compound & symmetry & system & observed & theory & remark & result \\
\hline
KRbSe & No. 216 & - & - & SevenNet-0 (machine-learned potential) & - & bulk elastic modulus 15 GPa \\
CaZrSb & P4/nmm & - & - & r²SCAN+SOC & - & enthalpy of formation -0.93 eV atom⁻¹ \\
half-Heusler MgPtSb & - & +1% biaxial (110) strain at constant perpendicular cell length & - & GGA-PBEsol & - & frequency of the lowest Γ-point optical mode (negative values denote imaginary frequencies) 128.9 cm⁻¹ \\
2H-tungsten disulphide & No. 194 & under uniaxial strain of -1% in the [1-100] direction & unstrained WS2 (P63/mmc): band gap 1.38 eV & DD-r²SCANH & - & calculated E$_{g}$ 1.52 eV \\
NbMo$_{4}$Si & No. 38 & - & - & GGA-PBEsol & - & frequency of the lowest Γ-point optical mode (negative values denote imaginary frequencies) 100.7 cm⁻¹ \\
K$_{2}$AcLaO$_{4}$ & No. 10 & - & - & MACE-MPA-0 (machine-learned potential) & - & enthalpy of formation -2.75 eV atom⁻¹ \\
Ta$_{4}$Mo & No. 166 & under uniaxial strain of +1.5% in the [11-20] direction & - & SevenNet-l3i5 (machine-learned potential) & - & frequency of the lowest Γ-point optical mode (negative values denote imaginary frequencies) 92.40 cm⁻¹ \\
SeOF$_{2}$ (selenium oxydifluoride) & No. 1 & under 1 GPa pressure & SeOF2 (Pca21) at ambient pressure: volume 16.44 Å³/atom (diffraction) & HSE06+D3(BJ) & - & volume 15.9 Å3/atom \\
Rb2LiIrBr6 & P-3m1 & +2.4% biaxial strain in the (11-20) plane, other dimensions held & - & HSE & - & calculated E$_{g}$ 3.21 eV \\
LaCoAl$_{5}$ & No. 123 & - & - & r²SCAN & - & volume 18.5 Å3/atom \\
KPN2 & No. 227 & - & - & r²SCAN & - & volume 12.8 Å3/atom \\
HfTe & P-6m2 & at 2 GPa & - & TM & - & D(E) averaged from about 0.2 eV below to about 0.2 eV above E$_{F}$ 0.114 states/eV per atom \\
Mg6ZnO7 & I4/mmm & +0.8% biaxial strain in the (110) plane & - & GGA-PBEsol & without LO-TO splitting & top zone-centre optical mode 647 cm⁻¹ \\
ordered Rb0.5K1.5Se & P-4m2 & - & - & GGA-PBEsol & - & elastic Debye temperature θ$_{D}$ 173.2 K \\
Ba$_{2}$ZrGeO$_{6}$ & No. 225 & - & - & HSE & - & calculated E$_{g}$ 5.59 eV \\
Mg$_{2}$HgZnTeS$_{3}$ & No. 8 & - & - & vdW-DF2 & - & volume 27.0 Å3/atom \\
AgAlSiSe$_{4}$ & No. 82 & under uniaxial strain of -2% in the [001] direction & - & r²SCAN & - & static k value 8.6 \\
Ag$_{4}$Au$_{2}$TaNbS$_{8}$ & No. 115 & - & - & PET-MAD-S 1.6 (machine-learned potential) & - & C44 8.35 GPa; maximum zone-centre vibrational frequency of the computational cell 400.1 cm⁻¹; E$_{mix}$ (ref. Ag$_{6}$TaNbS$_{8}$ and Au$_{6}$TaNbS$_{8}$, both P-4m2) -6.179 meV atom⁻¹; Hill-averaged Poisson ratio 0.281; longitudinal sound velocity v$_{l}$ (polycrystalline) 2.862 km/s; aggregate shear-wave velocity V$_{S}$ 1.580 km/s \\
BiTeI (bismuth telluride iodide) & No. 12 & - & - & r²SCAN+D3(BJ) & - & mean Te-site bond distance (CN = 3) 3.001 Å \\
Sr2AlNbO6 & Fm-3m & - & - & N12-SX & - & calculated direct band gap 4.786 eV \\
ScZrTaO6 & P42nm & -1.2% biaxial strain in the (001) plane & - & MACE-MPA-0+D3(BJ) (machine-learned potential) & - & frequency of the lowest Γ-point optical mode (negative values denote imaginary frequencies) 58.76 cm⁻¹ \\
CsYTeSe & R3m & - & - & GGA-PBEsol & - & frequency of the lowest Γ-point optical mode (negative values denote imaginary frequencies) 55.87 cm⁻¹; direction-averaged optical dielectric constant 6.471; static refractive index n(0) averaged over directions 2.544; refractive index difference n$_{e}$ − n$_{o}$ -0.280 \\
Na2InGaSe4 & I-4 & - & - & GGA-PBEsol & without LO-TO splitting & top zone-centre optical mode 248 cm⁻¹ \\
2H graphite (carbon) & - & shear strain of +2.4% between the [11-20] and [0001] directions & - & rVV10 & - & frequency of the lowest Γ-point optical mode (negative values denote imaginary frequencies) 44.39 cm⁻¹ \\
InGa$_{5}$P$_{3}$As$_{3}$ & No. 156 & - & - & HSE & - & calculated direct band gap 1.052 eV \\
HfCdNAs & No. 166 & - & - & PET-OMat-S (machine-learned potential) & - & frequency of the lowest Γ-point optical mode (negative values denote imaginary frequencies) 24.72 cm⁻¹ \\
CaZrCo$_{2}$ & No. 123 & fixed CaZrIr$_{2}$ cell & - & HSE & - & calculated E$_{g}$ 0.00 eV \\
Mg$_{2}$SSe & No. 122 & (001)-plane biaxial strain: -1% & - & r²SCAN & - & calculated E$_{g}$ 3.72 eV \\
LaMn2Ge2N & Cmmm & +2% biaxial strain in the (001) plane, other dimensions held & - & GGA-PBEsol & - & nearest-neighbor distance averaged over all atoms 2.317 Å; shortest bond length from La to its first coordination sphere 2.758 Å; distance from lanthanum to the furthest atom in its first coordination sphere 3.429 Å \\
MgCd$_{4}$Te$_{5}$ & No. 119 & -3% biaxial (001) strain at constant perpendicular cell length & - & AM05 & - & calculated direct band gap 1.225 eV \\
NiWSe$_{4}$ & No. 13 & - & - & TPSS & doubtful: it includes the strain energy of another functional's geometry & enthalpy of formation -0.15 eV atom⁻¹ \\
orthorhombic antimony(III) selenide & - & (100)-plane biaxial strain: -2% & - & PET-OMat-S+D3(BJ) (machine-learned potential) & - & strain-induced change in total energy 5.117 meV atom⁻¹; mean in-plane stress (negative in compression) -1.623 GPa \\